Calculated properties

hexagonal Fe$_{6}$InSi (space group P-6m2) was studied in PET-OMat-S (machine-learned potential), where its elastic constant C44 equals 41.38 GPa, its Poisson's ratio (Hill average) equals 0.328, its longitudinal speed of sound in a polycrystal equals 5.033 km/s, its transverse speed of sound in a polycrystal equals 2.544 km/s and its elastic Debye temperature equals 364.8 K. tetragonal CaCoGe$_{2}$Pd (space group I-4m2) was studied in PET-OMat-S (machine-learned potential), where its shear modulus (Hill average) equals 35.17 GPa, its Young's modulus (Hill average) equals 92.47 GPa, its elastic constant C11 equals 126.3 GPa, its elastic constant C12 equals 41.01 GPa, its elastic constant C13 equals 71.28 GPa and its elastic constant C33 equals 140.4 GPa. monoclinic Hf$_{2}$Mn$_{2}$Si$_{4}$VZr (space group Cm) (uniaxial strain ∥ [010]: +2.4%) was studied in DFT (PBEsol), where its volume equals 15.1 Å³/atom. cubic IrSbU (space group F-43m) was studied in r²SCAN+SOC, where its net moment equals 0.63 μB/atom. In the lab, C8H10 (P21/c) at ambient pressure shows a volume of 9.18 Å³/atom (160 K, diffraction). monoclinic C$_{8}$H$_{10}$ (space group P2$_{1}$/c) (at 3 gigapascals) was studied in r²SCAN+D3(BJ), where its volume equals 7.1 Å³/atom. Within r²SCAN+D3(BJ), cubic C$_{4}$H$_{12}$Br$_{4}$FeP (space group F-43m) (at 2 gigapascals) is found to have a calculated band gap of 1.66 eV. Within DFT (r2SCAN), tetragonal Al$_{5}$TaTi$_{4}$ (space group P4/mmm) (under biaxial strain of +0.8% in the (001) plane) is found to have a strain normal to the (001) plane of -0.708 %. cubic In$_{2}$NSc$_{6}$ (space group Fm-3m) was studied in DFT (PBEsol), where its calculated band gap equals 0.00 eV. monoclinic AgScSrTe$_{3}$ (space group P2$_{1}$/m) was studied in MACE-MPA-0+D3(BJ) (machine-learned potential) (remark: doubtful: it relaxed to a cell whose proportions differ from the given one's by over 8%), where its lowest optical phonon at the zone centre (negative if imaginary) equals 39.58 cm⁻¹. Within vdW-DF-cx, tetragonal CuGa$_{4}$La$_{2}$Pd$_{3}$ (space group P-4m2) (remark: doubtful: it includes the strain energy of another functional's geometry) is found to have an energy of formation of -0.70 eV/atom. Within DFT (PBEsol), In2TaNbO8 (space group P2) (remark: doubtful: two programs disagree under PBEsol) is found to have an extinction coefficient at 193 nm of 1.404. Within DFT (r2SCAN), monoclinic GaN$_{6}$Sc$_{4}$Y (space group P2/m) is found to have a mean electron mass of 0.29 m_e. monoclinic Hf$_{2}$PtS$_{2}$Se$_{4}$ (space group Cm) (uniaxial strain ∥ [001]: -2%) was studied in rev-vdW-DF2, where its volume equals 22.8 Å³/atom. monoclinic C$_{5}$H$_{8}$N$_{4}$O$_{4}$ (space group Cc) was studied in r²SCAN+D3(BJ), where its calculated smallest direct gap equals 3.842 eV. cubic AlCu$_{2}$Fe (space group Fm-3m) was studied in PBEsol+DMFT (remark: not the ground state), where its largest lasting moment of a d shell in the paramagnet equals 2.080 μB and its largest instantaneous moment of a d shell equals 2.416 μB. Within BEEF-vdW, tetragonal AgMgP (space group P4/nmm) is found to have a shear modulus (Hill average) of 32.98 GPa, a Young's modulus (Hill average) of 86.33 GPa, an elastic constant C11 of 124.0 GPa, an elastic constant C12 of 39.78 GPa, an elastic constant C13 of 57.99 GPa and an elastic constant C33 of 118.5 GPa.